First-principles data

Ga$_{2}$Co$_{2}$Y (I4/mmm)
functional: HSEsol
calculated electronic band gap: 0.0 eV

WCuO$_{4}$ (P2$_{1}$/c), (001)-oriented surface, t$_{film}$ = 7.9 Å
functional: r2SCAN
remark: not the ground state
calculated electronic band gap: 0.9 eV
expt.: bulk WCuO4 (triclinic, wolframite-related, P-1): band gap 2.3 eV (300 K, optical absorption)

ZnNi$_{2}$Y$_{3}$ (P4/mmm), (101)-oriented surface, t$_{film}$ = 12.9 Å
functional: HSE06
calculated electronic band gap: 0.0 eV

V$_{2}$O$_{3}$ (C2/m)
functional: LDA
calculated electronic band gap: 0.0 eV
expt.: V2O3 (C2/c): band gap 0.6 eV (at an unstated temperature)

WCrB (Immm), (100) surface, 6.1 Å film
functional: HISS
calculated electronic band gap: 0.0 eV

Co$_{3}$Rh$_{2}$Ru$_{2}$ (R3m)
functional: vdW-DF2
calculated electronic band gap: 0.0 eV

NbPd2Al3 (P4/mmm), (101) surface, 14.1 Å film
functional: MS-PBEl
calculated electronic band gap: 0.0 eV

Zn3STe2 (Imm2), (100) surface, 12.4 Å film
functional: HISS
calculated electronic band gap: 3.1 eV

SnAg$_{5}$Au$_{6}$ (C2/m), (010)-oriented surface, t$_{film}$ = 4.4 Å
functional: vdW-DF-C09
calculated electronic band gap: 0.0 eV

VTi$_{3}$O$_{6}$ (R3)
functional: OFR2
calculated electronic band gap: 0.0 eV

δ-Cr, (111)-oriented surface, t$_{film}$ = 6.8 Å
functional: PBEsol
calculated electronic band gap: 0.0 eV
expt.: bulk Cr (Im-3m): band gap 0 eV (a metal, no gap)

FePSe (P21/c), (001) surface, 7.9 Å film
functional: HISS
calculated electronic band gap: 0.0 eV

Sr4Ca3, (110) film, about 10 Å thick ({110} on the underlying cubic axes)
functional: HSE06
calculated electronic band gap: 0.0 eV

L12 Ir$_{3}$Nb
functional: HSE06
calculated electronic band gap: 0.0 eV

TiSn2S6 (R-3), sheet, 1 layer
functional: HSE06+D3
calculated electronic band gap: 1.4 eV

Re$_{3}$MnCa$_{2}$O$_{16}$ (Cm)
functional: r2SCAN+rVV10
calculated electronic band gap: 2.5 eV

PdIr$_{2}$Ti$_{3}$ (P4/mmm), (110)-oriented surface, t$_{film}$ = 8.1 Å
functional: HSE06
calculated electronic band gap: 0.0 eV

WMo2Ge6 (Fmmm)
functional: MS1
calculated electronic band gap: 0.0 eV

SnNi$_{3}$ (I4/mmm)
functional: r2SCAN
calculated electronic band gap: 0.0 eV
expt.: SnNi3 (P63/mmc): band gap 0 eV (metallic, no gap)

ordered InP$_{0.5}$Sb$_{0.5}$ (C2), (100)-oriented surface, t$_{film}$ = 10.9 Å
functional: HSE06
calculated electronic band gap: 1.3 eV

Ir$_{2}$Cr, thin (001)-oriented layer, ~8 Å thick ({0001} of the parent hexagonal lattice)
functional: HSEsol
calculated electronic band gap: 0.0 eV

RhRuZrHf (F$\bar{4}$3m), (110)-oriented surface, t$_{film}$ = 4.6 Å
functional: r2SCAN
calculated electronic band gap: 0.0 eV

Ca3Al2Si2 (Immm), (010) surface, 8.9 Å film
functional: HSE06
calculated electronic band gap: 0.0 eV

AgRhTi$_{4}$, thin (110)-oriented layer, thickness ≈ 8 Å, Cu substituted for the outermost Rh
functional: HSE06
calculated electronic band gap: 0.0 eV

VSCl (C2/m), 2D sheet, number of layers: 2
functional: HSE06+D3(BJ)
remark: doubtful: the cells may be in different spin or electronic states, so their differences needn't come from the stated change
calculated electronic band gap: 1.5 eV

ordered ZnS$_{0.2}$Se$_{0.4}$Te$_{0.4}$ (Cm)
functional: HISS
calculated electronic band gap: 2.3 eV

Ca2LaY (P4mm), (110) surface, 10.5 Å film
functional: r2SCAN
calculated electronic band gap: 0.0 eV

CuNaRbAs (Ama2)
functional: HSE06
calculated electronic band gap: 1.4 eV

NbAgRb$_{2}$S$_{4}$ (Fddd), (010)-oriented surface, t$_{film}$ = 16.9 Å
functional: HSE06
calculated electronic band gap: 2.5 eV

La$_{3}$Ba$_{3}$AsP$_{2}$Se$_{3}$ (Cm)
functional: B3PW91
calculated electronic band gap: 1.9 eV

FeRu$_{2}$HfC (C2/m)
functional: vdW-DF2
calculated electronic band gap: 0.0 eV

CsNiI3 (P63/mmc), (10-10) surface, 20.5 Å film
functional: r2SCAN
remark: not the ground state
calculated electronic band gap: 1.3 eV
expt.: bulk CsNiI3 (P63/mmc): optical gap 1.47 eV (powder, diffuse reflectance)